We ran WC on HgK$_{4}$P$_{2}$(11$\bar{2}$0) in R$\bar{3}$m (5.6 Å slab) (remark: doubtful: it includes the strain energy of another functional's geometry) and found that its surface energy γ is 0.31 J/m².

When Hf3TiV6Mo4 in Cm is calculated with r2SCAN meta-GGA, the D(E) averaged from about 0.4 eV below to about 0.4 eV above E$_{F}$ is 1.260 states/eV per atom and the mixing enthalpy with respect to R$\bar{3}$m Ti$_{2}$V$_{3}$Mo$_{2}$ and R$\bar{3}$m Hf$_{2}$V$_{3}$Mo$_{2}$ is 1.162 meV atom⁻¹.

When the (100) surface of PbTe3 in P4/nmm (13.4 Å film) is calculated with r2SCAN meta-GGA, the avg. NN distance r$_{NN}$ is 2.993 Å, the extent of the slab's atomic coordinates along the surface normal is 11.49 Å and the shortest interatomic distance d$_{min}$ is 2.784 Å.

We ran BLYP on LaO$_{4}$Ta in P2/c and found that its computed electronic band gap is 3.92 eV.

We ran HSE06 hybrid DFT on a neutral U vacancy in UOSe in P4/nmm (24-atom cell) and found that its net μ$_{spin}$ per cell is 10.08 μB and its max. atomic spin moment m$_{s}$ is 1.573 μB.

When a neutral nitrogen-site vacancy (site 4 of 8) in In$_{3}$N$_{8}$Sc$_{2}$Y$_{3}$ in Cm (32-atom supercell) is calculated with HSE06 hybrid DFT, the computed largest eigenvalue gap in the neighborhood of the Fermi level is 0.992 eV and the computed HOMO-LUMO gap is 0.000 eV.

We ran HSE06 hybrid DFT on As$_{2}$Sr$_{3}$(010) in Immm (8.9 Å slab) and found that its VBM depth below vacuum is 3.39 eV.

When BRbS$_{2}$ in R$\bar{3}$c is calculated with HSE06 hybrid DFT, the lattice constant a is 16.04 Å, the cell length c is 9.160 Å, the ρ is 2.349 g/cc, the avg. NN distance r$_{NN}$ is 2.188 Å and the shortest interatomic distance d$_{min}$ is 1.769 Å. Experimentally, it has a = 15.813, c = 8.804 Å (diffraction).

When Cd$_{2}$Hg$_{2}$Te$_{5}$Zn(100) in I$\bar{4}$m2 (4.5 Å slab) is calculated with HSE06 hybrid DFT, the computed electronic band gap is 2.20 eV.

We ran HSE06 hybrid DFT on the (100) surface of ScIn3GaN5 in Imm2 (3.4 Å film) (remark: doubtful: the cells may differ in a second way, such as a distortion that only some of them made, so their differences needn't come from the stated change) and found that its computed electronic band gap is 1.91 eV.

When Na2ZnSiSe4 in I-4 is calculated with DFT (PBEsol), the hole effective mass (harmonic mean over directions) is 0.498 mₑ, the elastic stiffness c11 is 62.68 GPa, the elastic stiffness c12 is 24.78 GPa, the elastic stiffness c13 is 27.08 GPa and the elastic stiffness c33 is 24.54 GPa.

When BaPd$_{2}$Sb$_{2}$Zr(11$\bar{2}$0) in P$\bar{3}$m1 (4.6 Å slab) is calculated with DFT (PBEsol), the E$_{vac}$ − E$_{CBM}$ is 3.80 eV.

When a lanthanum dopant on a barium site in Ba$_{2}$Cu$_{6}$P$_{3}$ in P$\bar{6}$2m (substituted fraction x = 1/6) is calculated with r2SCAN meta-GGA, the D(E) averaged from about 0.4 eV below to about 0.4 eV above E$_{F}$ is 0.232 states/eV per atom.

We ran DFT-LDA on CsKNaP in P-3m1 (remark: doubtful) and found that its hole effective mass (harmonic mean over directions) is 2.734 mₑ.

When BIr$_{2}$NiSc in P4/mmm is calculated with r2SCAN meta-GGA, the lattice constant a is 4.111 Å and the cell length c is 3.909 Å.

We ran r2SCAN meta-GGA on a neutral aluminum-on-silver antisite (12-fold site) in Ag$_{2}$Al in P$\bar{6}$2m (27-atom supercell) (remark: doubtful) and found that its D(E) averaged from about 0.4 eV below to about 0.4 eV above E$_{F}$ is 0.281 states/eV per atom.

When Ba$_{2}$H$_{2}$SeTe$_{3}$Y$_{2}$ in Fmmm is calculated with HSE06 hybrid DFT, the mean atomic volume is 29.9 Å^3/atom.

We ran r2SCAN meta-GGA on a neutral gold-site vacancy (4-fold site) in Au$_{6}$Ga$_{4}$Sr in P$\bar{6}$m2 (33-atom supercell, elemental reference states) and found that its formation energy is 0.75 eV.

We ran r2SCAN meta-GGA on a cadmium dopant on a silver site (next to 8 Ag and 4 Au) in Ag$_{2}$Au in Fddd (substituted fraction x = 1/16) and found that its D(E) averaged from about 0.4 eV below to about 0.4 eV above E$_{F}$ is 0.269 states/eV per atom.

When Bi$_{4}$MoO$_{12}$W in C2 is calculated with DFT (PBEsol), the ΔH$_{f}$ is -1.71 eV per atom.

When a (10-10) film of Y3Rh2Au3 (about 12 Å thick (on the ordered crystal's own axes)) is calculated with BEEF-vdW, the D(E) averaged from about 0.2 eV below to about 0.2 eV above E$_{F}$ is 0.450 states/eV per atom.

We ran r2SCAN+rVV10 on Ta substituting for Mo (site 1 of 3) in Mo3VS3Te5 in P1 (1 in 6) and found that its D(E) averaged from about 0.4 eV below to about 0.4 eV above E$_{F}$ is 0.440 states/eV per atom.

When Al$_{5}$As$_{2}$P$_{3}$(100) in C2 (17.6 Å slab) is calculated with HSE06 hybrid DFT, the computed electronic band gap is 1.03 eV.

We ran vdW-DF-cx on a neutral zirconium-on-iron antisite in As$_{2}$FeZr in P4/nmm (32-atom supercell) and found that its D(E) averaged from about 0.4 eV below to about 0.4 eV above E$_{F}$ is 0.660 states/eV per atom.